With r2SCAN+rVV10, we obtain for a (100)-oriented surface of InAlPAs (Pmn2₁) (thickness t = 4.1 Å) (remark: doubtful: it includes the strain energy of another functional's geometry) a γ_surf of 0.74 J/m². Calculations on a (100)-oriented surface of LaCuZnGa₂ (I4̄m2) (thickness t = 4.3 Å) with PET-MAD-S 1.6 (machine-learned potential) yield a γ_surf of 1.30 J/m². With HSE03, we obtain for an aluminum substitutional on indium (site 6 of 6) in In₆GaAs₇ (Cm) (on 1 of 18 sublattice sites) a computed width of the largest electronic gap close to EF of 0.250 eV and a computed energy separation between the highest filled and lowest empty states of 0.250 eV. Calculations on InGaAl₂B₂P₆ (P1) with PBEsol (remark: doubtful) yield a mean high-frequency relative permittivity of 10.51 and a directionally averaged long-wavelength refractive index of 3.242. Calculations on W5MoAlNi (Pmm2) with revTPSS yield a mean density of states in a window of roughly ±0.4 eV centred on EF of 0.647 states/eV per atom. With r2SCAN+D3(BJ), we obtain for HfTiVSe₆ (Cm) a lattice parameter a of 13.65 angstrom, a lattice parameter b of 3.573 angstrom, a length of lattice vector c of 8.695 angstrom, a crystallographic density Dx of 6.173 g cm⁻³, a mean nearest-neighbour distance of 2.550 angstrom and a β angle of the conventional unit cell of 107.7 deg. Calculations on AuAgIn4 (P4/mmm) with r2SCAN yield a mean density of states in a window of roughly ±0.2 eV centred on EF of 0.341 states/eV per atom. With PBEsol, we obtain for a (110) film of Sr4Mg3Ag (about 11 Å thick (on the ordered crystal's own axes), with Ba for the outermost Sr) a mean density of states in a window of roughly ±0.2 eV centred on EF of 1.020 states/eV per atom. Calculations on a (101)-oriented surface of Y₂ScAu₂ (P4/mbm) (thickness t = 11.8 Å) with HSE12 yield a WF of 3.20 eV. Calculations on a (101̄0)-oriented surface of Zr₆CuTe₂ (P6̄2m) (thickness t = 13.1 Å) with HSE06 yield a WF of 3.52 eV. Calculations on BeCdZn₂S₄ (Cm) with PBEsol yield a modulus of rigidity (Hill average) of 30.38 GPa, an isotropic Young's modulus in the Voigt–Reuss–Hill (VRH) scheme of 80.35 GPa and a ν_VRH of 0.322. Calculations on MgLa5Sc2 (I4mm) with LDA yield a mean density of states in a window of roughly ±0.4 eV centred on EF of 1.339 states/eV per atom. With PBEsol, we obtain for LaIn3Bi2 (C2/c) a formation energy of -0.34 eV atom⁻¹. With HSE06+D3, we obtain for Nb₃VO₁₀ (Pm) an average distance between each V atom and its closest neighbour of 1.631 angstrom and an average distance between each Nb atom and its closest neighbour of 1.719 angstrom. Calculations on a neutral Br vacancy (4-fold site) in KBr3 (R-3m) (32-atom cell, Br-rich) with vdW-DF-cx (remark: doubtful: it includes the strain energy of another functional's geometry) yield a ΔEf of 1.34 eV. With vdW-DF-C09, we obtain for a (100)-oriented surface of WFePt₂ (I4/mmm) (thickness t = 3.8 Å) (remark: doubtful: it includes the strain energy of another functional's geometry) a γ_surf of 3.10 J/m². Calculations on a neutral He interstitial in Bi2AsTe (R-3m) (32-atom cell, from the pure elements) with PET-OMat-S (machine-learned potential) yield a ΔEf of 0.71 eV. With r2SCAN+D3(BJ), we obtain for a two-dimensional crystal of digallium pentatelluride (Cmc2₁) (1-layer-thick film) a computed Eg^dir of 1.142 eV. Experiment gives Ga2Te5 (I4/m) a smallest direct gap of 1.36 eV (film, optical absorption corrected for scattering). With r2SCAN, we obtain for a hafnium substitutional on scandium in ScTi₃ (P6₃/mmc) (on 1 of 6 sublattice sites) a lattice parameter a of 6.072 angstrom, a length of lattice vector c of 4.713 angstrom, an average bond length at the dopant site (12 nearest neighbors) of 2.992 angstrom and a ΔV_atom/V_atom of -0.236 %. With PBEsol, we obtain for a hafnium substitutional on scandium (6-fold site) in Sc₂Ir (Fd3̄m) (on 1 of 16 sublattice sites) a substitution energy E_sub of -0.15 eV. Calculations on a neutral H interstitial in Hf9In2Al (P4/mmm) (24-atom cell) with OFR2 yield a mean density of states in a window of roughly ±0.4 eV centred on EF of 0.786 states/eV per atom. Calculations on a neutral Li vacancy in LiCa2ReO6 (C2/m) (40-atom cell) with PBEsol (remark: doubtful: the moment doesn't fit the electron count, so bands are partly filled on this k-mesh) yield a total spin moment per cell of 0.880 Bohr magnetons and a highest spin magnetic moment among all atomic sites of 0.061 Bohr magnetons. With r2SCAN, we obtain for a (112̄0)-oriented surface of SrPdSb (P6̄m2) (thickness t = 9.1 Å) a γ_surf of 0.93 J/m². Calculations on Hf₂Ta₅NbC₈ (R3m) with MS-B86bl yield a mean density of states in a window of roughly ±0.4 eV centred on EF of 0.276 states/eV per atom.